crystal & space group & system & expt. & theory & remark & net magnetic moment μ [Bohr magnetons per atom] \\
\hline
L12 MnNi$_3$ & - & -0.75% biaxial strain parallel to (001) & unstrained MnNi3 (Cu3Au(L1_2) type, ordered, Pm-3m): saturation moment per atom 1.1 μB (extrapolated to 0 K, highest reported value) & DFT (PBE) & - & 1.2 \\
V2S3Se & - & sheet, on the lattice of Sn2S3Se & - & DFT (PBE) & - & 0.3 \\
MgCuO2 & P3m1 & P3m1 order with 38% unlike pairs & - & PBE+U & doubtful & 0.1 \\
Fe$_3$Ni$_2$ & #123 & -1.2% biaxial strain parallel to (001) & unstrained Fe0.6Ni0.4 (alloy, Fm-3m): saturation moment per atom 1.8 μB (experimental value quoted from Swartzendruber et al.) & DFT (PBE) & - & 1.7 \\
CuZr & Pm-3m & - & - & rSCAN & - & 0.0 \\
B27 FeB & - & - & saturation moment per atom 0.56 μB (extrapolated to 0 K) & DFT (PBEsol) & - & 0.6 \\
CoRu$_2$ & #164 & at the lattice parameters of CoAl$_2$ & - & DFT (PBE) & - & 0.5 \\
KMn$_{11}$O$_{17}$ & #160 & - & - & r2SCAN meta-GGA & - & 1.5 \\
Ru$_3$Ir$_2$Co & #12 & -0.5% biaxial strain parallel to (100) & - & DFT (PBEsol) & doubtful & 0.1 \\
NiCo$_2$AgAl$_2$ & #115 & at the lattice parameters of NiCo$_2$CuAl$_2$ & - & DFT (PBEsol) & - & 0.5 \\
Lu$_2$GdFe$_7$Si$_2$ & #194 & - & - & PBE+U & - & 0.4 \\
CrMn$_2$SbO$_6$ & #14 & - & - & PBE+U & - & 0.0 \\
Mn2Ir3Au3 & P-4m2 & on the lattice of Mn2Co3Au3 & - & DFT (PBE) & - & 0.9 \\
MnPd & #166 & - & - & DFT (PBEsol) & not the ground state & 2.1 \\
tetragonal RuHfPb$_2$O$_6$ & P4/mmm & at 9 GPa & - & HSE06 hybrid DFT & doubtful: the cells may be in different spin or electronic states, so their differences needn't come from the stated change & 0.2 \\
cubic PbVO$_3$ & - & antiferromagnetic order between adjacent (001) planes & - & DFT (PBE) & - & 0.0 \\
Bi2RuFeO6 & R3 & - & - & r2SCAN+rVV10 & - & 0.5 \\
CuCoPtNi & Pmmm & - & - & WC & - & 0.7 \\
Co3Fe & Pm-3m & - & - & DFT (PBE) & - & 1.8 \\
HfCr3N4 & Cmmm & - & - & DFT (PBEsol) & - & 1.0 \\
MnFeGe$_4$ & #97 & - & - & r2SCAN meta-GGA & - & 0.6 \\
MnSe$_2$ & #205 & +1% biaxial strain parallel to (001) & MnSe2 (P-3m1): saturation moment per atom 1.3 μB (monolayer, film, approximate, MBE-grown on GaSe-seeded GaAs) & DFT (PBEsol) & not the ground state & 0.3 \\
CsNiCl$_3$ & #194 & uniaxial [0001] strain of +1.2% & - & PBEsol+U & - & 0.4 \\
Fe$_2$PtNi & #47 & - & - & DFT-LDA & - & 1.6 \\
Li$_3$CoNi$_4$O$_8$ & #12 & - & - & r2SCAN meta-GGA & - & 0.4 \\
TiVO$_4$ & #119 & - & - & revTPSS & - & 0.2 \\
FeWN2 & P-6m2 & - & - & WC & - & 0.0 \\
Rb$_3$CrV$_2$O$_8$ & #164 & - & - & r2SCAN meta-GGA & - & 0.0 \\
MnFeAs & #189 & +2% biaxial strain parallel to (0001) & - & DFT (PBEsol) & - & 1.5 \\
RuCo$_3$GeSi$_3$ & #146 & under 7.5 GPa pressure & - & DFT (PBEsol) & - & 0.1 \\
TiCo$_2$Al & #123 & +3% biaxial strain parallel to (110) & unstrained TiCo2Al (L2_1 Heusler, Fm-3m): saturation moment per atom 0.185 μB & DFT (PBE) & doubtful & 0.2 \\
Co$_5$Ni & #10 & - & - & DFT-LDA & - & 1.4 \\